compound & symmetry & system & functional & remark & result & observed \\
\hline
Cs2HfF4I2 & I4/mmm & - & DFT-LDA & without LO-TO splitting & highest phonon wavenumber at q = 0 (without LO–TO splitting) 620 cm-1 & - \\
Co₂Ir₃Al₄ & Pmmm & parallel spin configuration & AM05 & - & V/N 16.1 Å^3/atom & - \\
Te2PtS6 & C2/m & - & HSE06+D3 & - & calculated minimum direct band gap 1.538 eV & - \\
CsZn₄P₂As & P4/mmm & - & B3LYP & - & calculated minimum direct band gap 1.193 eV & - \\
Ga₂TeSe & P3m1 & - & r2SCAN+D3(BJ) & - & formation energy from the elements -0.52 eV/atom & - \\
Bi₂Pb₂O₇ & Fd3̄m & - & DFT (PBEsol) & - & formation energy from the elements -1.09 eV/atom & - \\
ZrV₃O₆ & R3̄ & fixed ZrNb₃O₆ cell & PBEsol+DMFT & - & largest lasting magnetic moment of any d shell in the paramagnetic regime 1.951 μB; largest unscreened (instantaneous) d-shell local moment 2.224 μB & - \\
Rb2ZnF2I2 & I4/mmm & - & SevenNet-0 (machine-learned potential) & - & elastic tensor component C44 4.65 GPa; Hill-averaged Poisson ratio 0.305 & - \\
CBrN & R3m & - & r2SCAN+D3(BJ) & - & V/N 21.7 Å^3/atom & - \\
Ba2GaNbO6 & P4/mmm & -0.8% uniaxial strain along [100] & DD-RSH-CAM & - & calculated minimum direct band gap 3.488 eV & - \\
Ti6VCrMn8 & I4/mmm & - & HSE12 & - & density of states N(E) averaged over approximately E_F ± 0.4 eV 0.595 states/eV per atom & - \\
FrLiHgSe₂ & I4̄m2 & - & PET-MAD-S 1.6 (machine-learned potential) & - & minimum optical phonon frequency ω_min at the Γ point (imaginary modes negative) 38.14 cm-1 & - \\
W₂Mo₄AlGa & P1 & - & SevenNet-0 (machine-learned potential) & - & G_Hill 87.97 GPa; VRH Young's modulus 236.6 GPa; highest Gamma-point phonon wavenumber of the calculated cell 316.4 cm-1; relative energy vs. Pmmm ordering -2.026 meV per atom; Hill-averaged Poisson ratio 0.345; longitudinal sound speed in the polycrystalline material 5.719 km s⁻¹ & - \\
chalcopyrite ZnSiP2 & I-42d & +1.6% biaxial strain in the (001) plane & DFT-LDA & - & harmonic mean of the directional hole effective masses 0.257 m_e & unstrained ZnSiP2 (I-42d): hole mass = 0.4 m_e \\
Ba₂CoZnN & P4/mmm & - & HSE06 hybrid DFT & - & elastic tensor component C33 238.3 GPa; elastic tensor component C44 20.99 GPa; Hill-averaged Poisson ratio 0.289; longitudinal sound speed in the polycrystalline material 3.998 km s⁻¹; speed of sound (shear waves, polycrystal) 2.176 km s⁻¹; Θ_D (elastic) 252.0 K & - \\
CsIF & I4/mmm & - & DFT (PBEsol) & - & harmonic mean of the directional hole effective masses 1.441 m_e; G_Hill 6.89 GPa; VRH Young's modulus 18.39 GPa; elastic tensor component C11 23.48 GPa; elastic tensor component C12 9.43 GPa & - \\
Ca2Sr2SiGe & P-4m2 & - & PBEsol+SOC & doubtful & harmonic mean of the directional hole effective masses 0.532 m_e & - \\
Zn₂Hg₂SSe₃ & P3m1 & - & ωB97X & - & calculated energy gap 5.10 eV & - \\
YAgSi & P63/mmc & - & HSE06 hybrid DFT & - & V/N 20.7 Å^3/atom & - \\
SiS₂ & P2₁/c & fixed GeS₂ cell & rVV10 & without LO-TO splitting & highest phonon wavenumber at q = 0 (without LO–TO splitting) 580 cm-1 & unstrained SiS2 (bulk chain structure of edge-sharing tetrahedra, Ibam): highest zone-centre phonon = 630 cm⁻¹ (Raman) \\
Hg₃Zn₂S₅ & I4̄m2 & fixed Cd₃Zn₂S₅ cell & r2SCAN meta-GGA & - & mean distance to the closest neighbouring atom 2.424 Å; avg. NN distance at the Hg site (4 neighbors) 2.544 Å & - \\
Y₄N₃ & R3̄m & under 4 GPa pressure & DFT (PBEsol) & - & density of states N(E) averaged over approximately E_F ± 0.2 eV 0.220 states/eV per atom & - \\
SnTeS₄ & P2/m & - & MS0 & doubtful: it includes the strain energy of another functional's geometry & formation energy from the elements -0.14 eV/atom & - \\
Zr₂Ti₅C₃N₄ & R3m & +2.4% biaxial strain parallel to (0001) & DFT (PBEsol) & - & V/N 10.7 Å^3/atom & - \\
Sr₂MgPd₄Sb₃ & P4̄m2 & - & r2SCAN meta-GGA & - & V/N 22.8 Å^3/atom & - \\
Al₅As₃Se₃ & Pmm2 & - & HSE06 hybrid DFT & - & unit-cell parameter a 3.947 Å; b-axis length 11.83 Å; unit-cell parameter c 5.670 Å; calculated density 3.741 g cm⁻³; mean distance to the closest neighbouring atom 2.400 Å; d_min(As–first shell) 2.442 Å & - \\
cubic RbCdF₃ & Pm3̄m & - & RPA@r2SCAN & - & formation energy from the elements -2.63 eV/atom & - \\
AuHg₂AlS₄ & I4̄2m & - & PET-OMat-S (machine-learned potential) & - & formation energy from the elements -0.37 eV/atom & - \\
Ru₇Al₂ & P3̄m1 & fixed Fe₇Al₂ cell & DFT (PBEsol) & - & total magnetic moment per atom 0.10 μB per atom & - \\
C40 TiSi₂ & P6₂22 & +2% biaxial strain parallel to (101̄0) & HISS & - & density of states N(E) averaged over approximately E_F ± 0.2 eV 0.294 states/eV per atom; strain-induced change in total energy 14.54 meV per atom; avg. in-plane stress (+ = tension) 8.272 GPa & - \\
Mg₆Te₅Se & C2/m & -3.6% [010] uniaxial strain & HSE06 hybrid DFT & - & d_max from Mg to its first coordination shell 3.063 Å; avg. transverse strain ε_T 0.845 % & - \\
In3BP4 & Imm2 & +2.4% biaxial strain in the (001) plane & r2SCAN meta-GGA & - & V/N 23.5 Å^3/atom & - \\